Task: estimate the vdW-DF-cx result for Fe$_{3}$CoNi$_{4}$B$_{4}$ [Amm2].
Answer: mean density of states in a window of roughly ±0.4 eV centred on E$_{F}$ 0.853 states/eV per atom, spin polarisation near the Fermi level -25.52 % and largest atomic spin magnetic moment 2.029 μB

Measurements on bulk ScPdSb (F-43m) find a band gap of 0.23 eV.
Q: What does WC give for half-Heusler ScPdSb(110) surface (6.7 Å thick layer)?
A: The calculated E$_{g}$ is 0.0 eV.

Task: estimate the DFT (PBE) result for CdMnS$_{2}$(100) surface [Pmn2$_{1}$] (6.1 Å thick layer).
Answer: electron affinity χ 4.2 eV

Q: What does DFT (r2SCAN) give for the point defect B$_{\mathrm{C}}$ (site 6 of 6) in MoSi$_{5}$C$_{6}$ [Cm] (1 of 18 replaced)?
A: The mean density of states in a window of roughly ±0.4 eV centred on E$_{F}$ is 0.202 states/eV per atom.

Task: estimate the DFT (PBE) result for the neutral point defect V$_{\mathrm{Cd}}$ in ordered Cd$_{0.5}$Zn$_{0.5}$O [P3m1] (36-atom supercell).
Answer: net magnetic moment of the simulation cell (spin only) 1.906 μB and largest atomic spin magnetic moment 0.276 μB

Task: estimate the DFT (LDA) result for InGaNSb(11-20) surface [R3m] (7.8 Å thick layer) (remark: doubtful: the gap is so narrow that the bands may be crossed or inverted).
Answer: calculated E$_{g}$ 0.1 eV

Task: estimate the DFT (LDA) result for Ge$_{3}$C(11-20) surface [R3m] (7.1 Å thick layer).
Answer: mean density of states in a window of roughly ±0.2 eV centred on E$_{F}$ 0.257 states/eV per atom

Q: What does SCAN give for the point defect Li$_{\mathrm{Cu}}$ in BaYCu$_{2}$O$_{5}$ [P4/mmm] (1 of 8 replaced) (remark: doubtful: it includes the strain energy of another functional's geometry)?
A: The substitution energy is -1.7 eV.

Task: estimate the DFT (PBEsol) result for ScInGeSiO7 [P1].
Answer: V/N 12 A^3/atom

Task: estimate the DFT (LDA) result for AuCu3-type YSn$_{3}$(111) surface [Pm-3m] (10.7 Å thick layer) (remark: doubtful).
Answer: mean density of states in a window of roughly ±0.2 eV centred on E$_{F}$ 0.456 states/eV per atom

Q: What does PET-OMat-S (machine-learned potential) give for the point defect Pb$_{\mathrm{Zr}}$ (site 3 of 3) in Zr$_{2}$TiN$_{3}$ [P2/m] (1 of 8 replaced)?
A: The substitution energy is 6.3 eV.

Q: What does PET-OMat-S (machine-learned potential) give for GeSi5P8 [Pm]?
A: The maximum zone-centre vibrational frequency of the computational cell is 531.8 cm⁻¹.

Q: What does DFT (PBEsol) give for Sn$_{3}$CGe$_{2}$(11-20) surface [P3m1] (4.1 Å thick layer)?
A: The ionization potential is 4.6 eV.

Q: What does optB88-vdW give for a (001) film of MoPt2 (about 12 Å thick)?
A: The mean density of states in a window of roughly ±0.2 eV centred on E$_{F}$ is 0.852 states/eV per atom.

Q: What does PBE+D3(BJ) give for LiCa$_{4}$GaAs$_{4}$(010) surface [Cm] (8.5 Å thick layer)?
A: The electron affinity χ is 3.4 eV.

Task: estimate the DFT (r2SCAN) result for LiSn$_{2}$As$_{2}$ [C2/m].
Answer: mean density of states in a window of roughly ±0.4 eV centred on E$_{F}$ 0.260 states/eV per atom and maximum zone-centre vibrational frequency of the computational cell 241.0 cm⁻¹

Task: estimate the MEAM (force field) result for CoCu [P2/m].
Answer: V/N 12 A^3/atom

Q: What does DFT (PBEsol) give for a (111)-cut slab of NbCd$_{3}$ (approx. thickness 12 Å, Zn instead of the outermost Cd)?
A: The nearest-neighbor distance averaged over all atoms is 2.836 Å, the vertical distance between the top and bottom atoms is 9.419 Å and the nearest-neighbor distance between a substituted site and the rest of the film is 2.760 Å.

Task: estimate the LDA (VWN) result for the (11-20) surface of TlIn [R-3m] (5.2 Å film) (remark: doubtful: it includes the strain energy of another functional's geometry).
Answer: surface energy γ 0.6 J m⁻²

Q: What does DFT (r2SCAN) give for the point defect Mn$_{\mathrm{Li}}$ in ferroelectric lithium niobate (1 of 8 replaced) (remark: doubtful: the moment doesn't fit the electron count, so bands are partly filled on this k-mesh)?
A: The net magnetic moment of the simulation cell (spin only) is 4.598 μB and the largest atomic spin magnetic moment is 4.439 μB.

Q: What does DFT (PBEsol) give for SrYCoO$_{4}$(100) surface [I4mm] (7.4 Å thick layer)?
A: The work function is 3.3 eV.

Task: estimate the DFT (PBEsol) result for Cs$_{2}$NF(100) surface [Imm2] (5.6 Å thick layer).
Answer: work function 1.6 eV

Q: What does PET-MAD-S 1.6 (machine-learned potential) give for Nb$_{4}$As$_{3}$N [C2] (remark: doubtful: the cell and its end members may not have kept one structure)?
A: The excess enthalpy over a mechanical mixture of I41md NbN and I41md NbAs is 293.0 meV per atom.

Task: estimate the DFT (PBE) result for a (10-10)-cut slab of nickel ditelluride (NiTe$_{2}$) (approx. thickness 10 Å, P instead of the outermost Te).
Answer: mean density of states in a window of roughly ±0.2 eV centred on E$_{F}$ 0.497 states/eV per atom